First-principles data

Crystal; Symmetry; System; Method; Remark; Result; measured
KYSn2O6; Fm-3m, cubic; -; PBEsol; -; lowest zone-center optical phonon frequency (negative if imaginary) -295.6 cm-1; -
ReNbTe4; P3m1, trigonal; -; rev-vdW-DF2; -; "density ρ 8.422 g cm⁻³; mean distance to the closest neighbouring atom 2.759 Å; unit cell dimension a 3.655 Å; unit-cell edge length c 13.46 Å; mean bond length between the Nb site and its 6 nearest neighbours 2.803 Å"; -
SnSi4C; P3m1, trigonal; -0.8% isotropic strain within the (0001) plane; r2SCAN; -; "unit cell dimension a 3.692 Å; unit-cell edge length c 9.424 Å; density ρ 3.628 g cm⁻³; mean distance to the closest neighbouring atom 2.184 Å; distance from silicon to the closest atom in its first coordination shell 1.909 Å; maximum distance from Si to its first-shell neighbors 2.564 Å"; -
BeGeF4; Pnma; -; rev-vdW-DF2; -; average volume per atom 13.5 A^3/atom; -
FePb2TaO6; Fm-3m, cubic; -; PET-OMat-S (machine-learned potential); not the ground state; average volume per atom 12.7 A^3/atom; -
PbCdSSe; R3m; -1% uniaxial strain along [0001]; MACE-MPA-0 (machine-learned potential); -; "strain energy per atom 0.403 meV per atom; σ (uniaxial, tension positive) -0.510 GPa"; -
ordered In0.5Al0.5V2O4; C2/m, monoclinic; -; r2SCAN; -; net spin moment 0.00 μB per atom; -
RhAgCu; P3m1, trigonal; -; PET-OMat-S (machine-learned potential); -; "polycrystalline shear modulus in the Voigt-Reuss-Hill approximation 53.95 GPa; E_Hill 144.2 GPa; C11 249.4 GPa; C12 112.8 GPa; C13 91.40 GPa; C33 235.8 GPa"; -
wurtzite Si0.5Ge0.5; -; -; HSEsol; -; calculated minimum direct band gap 1.047 eV; -
ordered In0.5Ga0.5P; P3m1, trigonal; -; MACE-MPA-0 (machine-learned potential); -; lowest zone-center optical phonon frequency (negative if imaginary) 68.73 cm-1; -
BaSrTi2O6; I4mm; +4.5% uniaxial strain along [100], other dimensions held; GLLB-SC; -; m_e* 0.83 mₑ; -
Nb5P6; P6_3/mcm, hexagonal; -; SevenNet-l3i5 (machine-learned potential); -; lowest zone-center optical phonon frequency (negative if imaginary) -44.23 cm-1; -
α-lithium iodate; -; +1% isotropic strain within the (0001) plane; HSE06@PBE; -; calculated bandgap 5.10 eV; unstrained LiIO3 (P63): band gap 4.43 eV (experimental indirect gap at room temperature)
RbYCr2O6; P4/mmm, tetragonal; magnetic moments reversed on every other (100) plane; PBE; -; average volume per atom 11.2 A^3/atom; -
ordered Al0.75In0.25P; P-43m, cubic; -; GW (G0W0 from PBE); -; calculated bandgap 2.30 eV; -
Nd2PdO4; I4/mmm; on the lattice of Nd2CuO4; PBEsol; -; maximum site-projected spin moment 2.740 Bohr magnetons; -